First-principles data

[r2SCAN] HgAl2S4 in I-4, Cd substituting for Al (site 1 of 2), 1 in 10: net spin magnetisation per cell = 1 μB, highest spin moment of any atom = 0.100 μB
[PBEsol] rhombohedral BaCo3NiO8 in R-3m, Rh_Ni defect, 1 in 4 (remark: doubtful): calculated ε(lowest unoccupied) − ε(highest occupied) = 0.000 eV
[TASK] orthorhombic Ba2MgAs2 in Cmc21, Rb_Ba defect (7-fold site), 1 in 12: calculated largest E_g near the Fermi energy = 2.035 eV, calculated ε(lowest unoccupied) − ε(highest occupied) = 0.000 eV
[PBEsol+DMFT] tetragonal SrCuCrAs2(100) in I-4m2, 4.0 Å film: calculated bandgap energy = 0.0 eV
[PBEsol] rhombohedral Mg4Pd3Au in R-3m, Pd_Au^0 defect, 32-atom cell: density of states within about 0.4 eV of the Fermi energy = 0.356 states/eV per atom
[LDA] tetragonal ordered BeSn0.5Si0.5P2 in I-4: calculated largest E_g near the Fermi energy = 0.861 eV, calculated ε(lowest unoccupied) − ε(highest occupied) = 0.861 eV
[HSE06] BaSrIrGa in R3m, (11-20) surface, 6.5 Å film: electron work function = 2.6 eV
[r2SCAN+SOC] monoclinic La2PdIn2(110) in C2/m, 11.2 Å film (remark: doubtful: it includes the strain energy of another functional's geometry): γ_surf = 0.9 J m-2
[HSE06] tetragonal Rh5Pt2(100) in I4/mmm, 4.0 Å film: calculated bandgap energy = 0.0 eV
[HSE06] Hf2AsP in R3m, (11-20) surface, 9.1 Å film: calculated bandgap energy = 0.0 eV
[HSE06] tetragonal KLiTe in P4/nmm: m_e* = 0.25 m0
[r2SCAN] trigonal LuCuIn in P31m, Ca_Lu defect, 1 in 9: ΔE_sub = 0.5 eV
[DD-r2SCANH] RaMg2S3 in Immm, As substituting for S (6-fold site), 1 in 27: calculated ε(lowest unoccupied) − ε(highest occupied) = 2.000 eV, net spin magnetisation per cell = 1 μB, highest spin moment of any atom = 0.354 μB
[PBEsol] Nb2CuAl3 in P63/mmc, (10-10) surface, 4.4 Å film: γ_surf = 2.2 J m-2
[HSE06] Cr2InCl6 in P-31m, (10-11) surface, 12.7 Å film: net magnetic moment μ = 0.8 μB per atom
[rVV10] monoclinic ordered PbS0.75Te0.25 in Pm, Te_S^0 defect (site 1 of 3), 32-atom cell, from the pure elements: E_form = 0.6 eV
[r2SCAN] cubic Zr3InB in Pm-3m, C_B defect, 25% C: cell length a = 4.634 Å, avg. dopant–NN distance (6 neighbors) = 2.292 Å, change in average atomic volume = -1.469 %
[r2SCAN] orthorhombic CoNiInSb in Pmma: E_form = 0.0 eV per atom
[r2SCAN+D3(BJ)] MnRuSe2 in P-4m2 (remark: doubtful): net magnetic moment μ = 0.5 μB per atom
[LDA (VWN)] G-phase Ti6Co7Al16, v_Co^0 defect (site 1 of 2), 29-atom cell: density of states within about 0.4 eV of the Fermi energy = 0.709 states/eV per atom
[LDA+SOC] 1T-HfSe2 in P-3m1, sheet, 1 layer: ionization potential (IP) = 5.5 eV
[r2SCAN+D3(BJ)-ATM+SOC] orthorhombic Ga2AlN3(110) in C2221, 8.5 Å film (remark: doubtful: it includes the strain energy of another functional's geometry): γ_surf = 3.9 J m-2
[AM05] Sr2SnBiO6 in Fm-3m (remark: doubtful: it includes the strain energy of another functional's geometry): E_form = -1.9 eV per atom
[PBEsol] Zr7As4 in P-1, neutral As interstitial, 44-atom cell, Zr-rich: E_form = 3.8 eV
[LDA] VMo2CrN4 in P-6m2, (11-20) surface, 6.9 Å film: density of states within about 0.2 eV of the Fermi energy = 0.687 states/eV per atom
[HSE06] tetragonal Y2Ti2O5S2 (yttrium titanium oxysulfide) in I4/mmm, (101) slab, 7.4 Å film: calculated bandgap energy = 2.4 eV [measured: bulk Y2Ti2O5S2 (Ruddlesden-Popper type layered perovskite, tetragonal, I4/mmm): band gap = 1.9 eV (powder, UV-vis diffuse reflectance spectroscopy)]
[r2SCAN] monoclinic zinc tungsten oxide: m_e* = 1.42 m0
[optB86b-vdW] rhombohedral ZrWTi3C5 in R3m, W_Zr^0 defect, 40-atom cell, from the pure elements (remark: doubtful: it includes the strain energy of another functional's geometry): E_form = 1.3 eV
[LDA] hexagonal Au2Ga2Sb in P63/mmc, v_Sb^0 defect, 30-atom cell: density of states within about 0.4 eV of the Fermi energy = 0.359 states/eV per atom
[PBEsol] monoclinic Mg6FePd5In2 in C2/m, far pair: density of states within about 0.4 eV of the Fermi energy = 0.503 states/eV per atom, degree of spin polarisation around E_F = -32.34 %, net spin magnetisation per cell = 2.817 μB, highest spin moment of any atom = 1.931 μB, E_int of the pair (< 0 for attraction) = 0.107 eV
[r2SCAN] Y3Ag2Si4 in C2/m, (010) surface, 4.2 Å film: mean nearest-neighbor separation = 2.637 Å, slab thickness d between the centres of the outermost atoms = 2.567 Å, minimum distance between any two atoms = 2.399 Å
[TM] tetragonal Cu5Zn4In in P4/mmm: density of states within about 0.4 eV of the Fermi energy = 0.223 states/eV per atom